Simulation summary

formula & symmetry & case & method & remark & result & experimental value \\
\hline
rhombohedral CdSiN2 & R3m & - & PBE & without LO-TO splitting & maximum zone-center phonon frequency (no LO-TO splitting) 1042 cm-1 & - \\
rhombohedral Ni3Co & R-3m & under biaxial strain of +1.5% in the (0001) plane & PBEsol & - & volume per atom 10.6 A^3/atom & - \\
MgCd2S3 & Imm2 & - & PBEsol & without LO-TO splitting & maximum zone-center phonon frequency (no LO-TO splitting) 339 cm-1 & - \\
trigonal SnSi4C & P3m1 & under biaxial strain of -1.6% in the (0001) plane & PBEsol & - & DOS within ~0.2 eV of E_F 0.265 states/eV per atom; half-trace of the in-plane stress tensor (compression negative) -0.999 GPa & - \\
tetragonal Ca4CCl4 & I4/mmm & - & PBEsol & - & E_f -1.56 eV atom⁻¹ & - \\
tetragonal ordered PbSe0.5Te0.5 & P-4m2 & - & PBEsol & - & calculated density 6.077 g/cm3; mean nearest-neighbor separation 2.978 Å; lattice parameter a 4.958 Å; c lattice constant 6.903 Å; average distance from the Pb site to its 4 nearest neighbors 3.023 Å & - \\
rhombohedral CrTiSe3 & R3c & - & LDA & doubtful: it includes the strain energy of another functional's geometry & E_f -0.72 eV atom⁻¹ & - \\
orthorhombic Zr2CaSrO6 & Imm2 & - & SevenNet-0+D3(BJ) (machine-learned potential) & - & frequency of the lowest Γ-point optical mode (negative values denote imaginary frequencies) -54.65 cm-1 & - \\
In3GaAl2N6 & P3m1 & +1% biaxial strain in the (10-10) plane & r2SCAN & - & energy relative to the unstrained structure 2.338 meV per atom; half-trace of the in-plane stress tensor (compression negative) 3.078 GPa & - \\
geikielite (TiMgO3) & R-3 & - & PBEsol & - & volume per atom 10.2 A^3/atom & volume = 10.26 Å³/atom (diffraction) \\
trigonal YAlO3 & P3m1 & - & PBEsol & - & Debye characteristic temperature from elastic data 401.0 K & - \\
tetragonal Li6O2ClBr & P4/mmm & (001) in-plane biaxial strain of +2%, no out-of-plane cell relaxation & MACE-MPA-0 (machine-learned potential) & without LO-TO splitting & maximum zone-center phonon frequency (no LO-TO splitting) 535 cm-1 & - \\
orthorhombic Nb3HfS4O4 & Cmmm & - & LDA & - & DOS within ~0.4 eV of E_F 0.487 states/eV per atom & - \\
monoclinic AlGaO3 & Cm & - & vdW-DF2 & - & volume per atom 10.9 A^3/atom & - \\
hexagonal ordered W0.25Mo0.75N & P-6m2 & - & MACE-MPA-0 (machine-learned potential) & - & incompressibility 429 GPa & - \\
monoclinic CuSbBr2I2 & P2/m & pressurized to 1.5 GPa & LDA & - & volume per atom 27.1 A^3/atom & - \\
tetragonal Co6NbW & P4/mmm & under biaxial strain of +3.6% in the (001) plane & PBEsol & - & DOS within ~0.2 eV of E_F 1.095 states/eV per atom; energy relative to the unstrained structure 36.43 meV per atom; half-trace of the in-plane stress tensor (compression negative) 13.39 GPa & - \\
rhombohedral InAgO2 & R-3m & - & PBE & - & volume per atom 13.8 A^3/atom & volume = 14.63 Å³/atom (diffraction) \\
InAlAsSb & P3m1 & - & PBEsol+D3 & doubtful & DOS within ~0.2 eV of E_F 0.036 states/eV per atom & - \\
MgZnSi2O6 & Cm & +1.5% biaxial strain in the (100) plane & PBEsol & - & lattice parameter a 12.51 Å; lattice parameter b 2.942 Å; c lattice constant 5.693 Å; calculated density 3.905 g/cm3; mean nearest-neighbor separation 1.715 Å; shortest Mg–neighbor distance in the first coordination shell 2.003 Å & - \\
KLiWCl6 & F-43m & - & PBE & - & DOS within ~0.2 eV of E_F 0.989 states/eV per atom & - \\
trigonal ordered In0.5Al0.5N & P3m1 & - & LDA & - & E_f -1.03 eV atom⁻¹ & - \\
monoclinic Al2Ga4SbPAs4 & C2 & under biaxial strain of +2% in the (001) plane & PBEsol & - & volume per atom 23.7 A^3/atom & - \\
Si-I & - & - & LDA & - & incompressibility 96 GPa & bulk modulus = 98 GPa (isothermal) \\